| Crystal | Space group | System | Method | Remark | Result | measured |
|---|---|---|---|---|---|---|
| SiC: 4H-SiC with 2 Al, 1 C and 1 N added, and 2 Si removed, in charge state −2, structure 42d2e0 | - | - | Our DFT code (PBEsol) | - | relative energy (starting structure = 0) -0.77 eV | - |
| brannerite-type magnesium metavanadate | C2/m, No. 12 | - | r2SCAN meta-GGA | - | ρ_calc 3.65 g/cm^3; E_hull (compound itself excluded from the hull) 13 meV/atom; cohesion energy 5.78 eV/atom | - |
| NaBaH3 | Pnma, No. 62 | - | r2SCAN meta-GGA | - | ρ_calc 3.34 g/cm^3; E_hull (compound itself excluded from the hull) 23 meV/atom; cohesion energy 2.50 eV/atom | - |
| Ti2Ni2SnSb | R3m, No. 160 | - | r2SCAN+rVV10 | - | theoretical energy band gap 0.0 eV | - |
| ordered CdSe0.5S0.5 | Pmc21, No. 26 | - | HSE06 hybrid DFT | - | theoretical smallest valence-to-conduction band separation at the same k-point 1.84 eV | - |
| CrCl2 | P-4m2 | - | r2SCAN+rVV10 | the magnetic order is undecided | site magnetic moment (max.) 3.37 μ_B; saturation magnetization 0.64 T; absolute DOS spin polarization at E_F 100 %; energy gain of the FM state over the most stable alternative spin configuration 0.0 meV per magnetic atom | CrCl2 (Pnnm): ordered moment 3.68 μB (for Cr, 4.2 K) |
| USb2O6 | C2/m, No. 12 | - | r2SCAN+rVV10 | - | exfoliation energy 35.7 meV/Å² | - |
| ThNiSi3 | I4mm, No. 107 | (100) facet | r2SCAN meta-GGA | on (100), nearest to Ni | kinetic barrier to dissociative adsorption of H2 gas with the r2SCAN meta-GGA 0.23 eV; ΔE‡_diss(H2*, r²SCAN) 0.39 eV; H2 dissociation TS energy (r2SCAN) 0.23 eV | - |
| LaNi3 | R-3m, No. 166 | - | r2SCAN meta-GGA | - | theoretical energy band gap 0.0 eV | - |
| Pt2SnSb | Pmmn, No. 59 | - | r2SCAN meta-GGA | - | ρ_calc 12.73 g/cm^3; E_hull (compound itself excluded from the hull) 1 meV/atom; cohesion energy 4.81 eV/atom; DOS at E_F 0.43 per eV per atom | - |
| Y2Co | I4/mcm, No. 140 | (100) facet, no spin | DFT (PBE) | - | surface energy σ 0.7 J/m^2 | - |
| CaYSi2 | Pmmn, No. 59 | (001) facet | r2SCAN meta-GGA | - | vacuum work function 2.0 eV | - |
| niobium disulfide (NbS2) | P-6m2, No. 187 | - | optB86b-vdW | - | net spin moment 0.0 μB per atom | - |
| Hf2SnN MAX phase | - | (10-11) facet | r2SCAN meta-GGA | - | surface energy σ 1.4 J/m^2 | - |
| AuInCl6 | C2 | - | r2SCAN+rVV10 | - | ρ_calc 4.17 g/cm^3; E_hull (compound itself excluded from the hull) 34 meV/atom; cohesion energy 2.71 eV/atom | - |
| TON-type SiO2 with 9 CF2 bridges | - | - | r2SCAN-D4 | - | mass density (ρ) 2.35 g/cm^3 | - |
| BaCu | P63/mmc, No. 194 | (0001) facet | DFT (PBE) | - | surface energy σ 0.2 J/m^2 | - |
| ZrO2: monoclinic ZrO2 with 1 H added, in charge state +1, structure 49d27b | - | - | r2SCAN meta-GGA | - | relative energy (starting structure = 0) -0.52 eV | - |
| WC-type ZrSe | - | (10-10) facet | r2SCAN meta-GGA | - | surface energy σ 1.5 J/m^2 | - |
| CsCu3S2 | P-3m1, No. 164 | H interstitial | r2SCAN+rVV10, against HSE06's band edges | - | donor depth below E_c 2.22 eV; acceptor level of interstitial hydrogen above the valence-band maximum 1.56 eV; distance of the deepest charge transition level from the closer band edge 1.04 eV | - |
| LaYReRu3 | P-3m1, No. 164 | (0001) facet | DFT (PBE) | - | vacuum work function 2.4 eV | - |
| MoSe2:Nb ([Nb] = 10^19.8 cm⁻³, growth temperature 1100 °C, anion share 0.65) | - | - | VASP (PBEsol with hybrid band edges) | - | log10 hole carrier concentration (cm-3) 18.83; acceptor ionization energy 0.147 eV; log10 of the solubility limit in cm⁻³ 20.77; supersaturation (μ − μ_sat) -0.672 eV | - |
| K2Co2O3 | C2 | - | r2SCAN+U | - | cell volume per atom 18 Å³ per atom | - |
| hexagonal tungsten carbide | - | - | r2SCAN meta-GGA | - | ρ_calc 15.62 g/cm^3; E_hull (compound itself excluded from the hull) -172 meV/atom; cohesion energy 7.97 eV/atom; DOS at E_F 0.14 per eV per atom | density 15.8 g/cm³ (hexagonal, X-ray density), cohesive energy 8.31 eV per atom (hexagonal, atomization energy from thermochemical data at 298 K) |
| Sb solute in Cu under −0.7 GPa at T = 430 °C | - | - | VASP (PBE) | positive pressure is hydrostatic tension | solute-vacancy binding energy E_b 0.521 eV; barrier height of the exchange jump 0.445 eV; E_a for solute diffusion 1.44 eV; log10 of the solute diffusion coefficient in cm²/s -12.34 | - |
| LaCu2P2 | I4/mmm, No. 139 | (103) facet | r2SCAN+rVV10 | - | surface energy σ 0.9 J/m^2 | - |
| CaTbAl4 | F-43m | - | r2SCAN meta-GGA | - | cell volume per atom 21 Å³ per atom | - |
| WRe2AlSi | I4mm, No. 107 | - | r2SCAN meta-GGA | - | cell volume per atom 14 Å³ per atom | - |
| half-Heusler NbIrGe | - | - | r2SCAN meta-GGA | - | net spin moment 0.0 μB per atom | - |
| zinc-blende scandium nitride | - | - | r2SCAN meta-GGA | - | cell volume per atom 14 Å³ per atom | ScN (Fm-3m): volume 10.94 Å³/atom (diffraction) |
| bismuth zinc titanate (Bi2ZnTiO6) | I4mm, No. 107 | - | HSE06 hybrid DFT | - | theoretical smallest valence-to-conduction band separation at the same k-point 3.80 eV | - |
| Hf2Ir | I4/mcm | - | r2SCAN meta-GGA | - | ρ_calc 15.33 g/cm^3; cohesion energy 7.37 eV/atom; DOS at E_F 0.86 per eV per atom | - |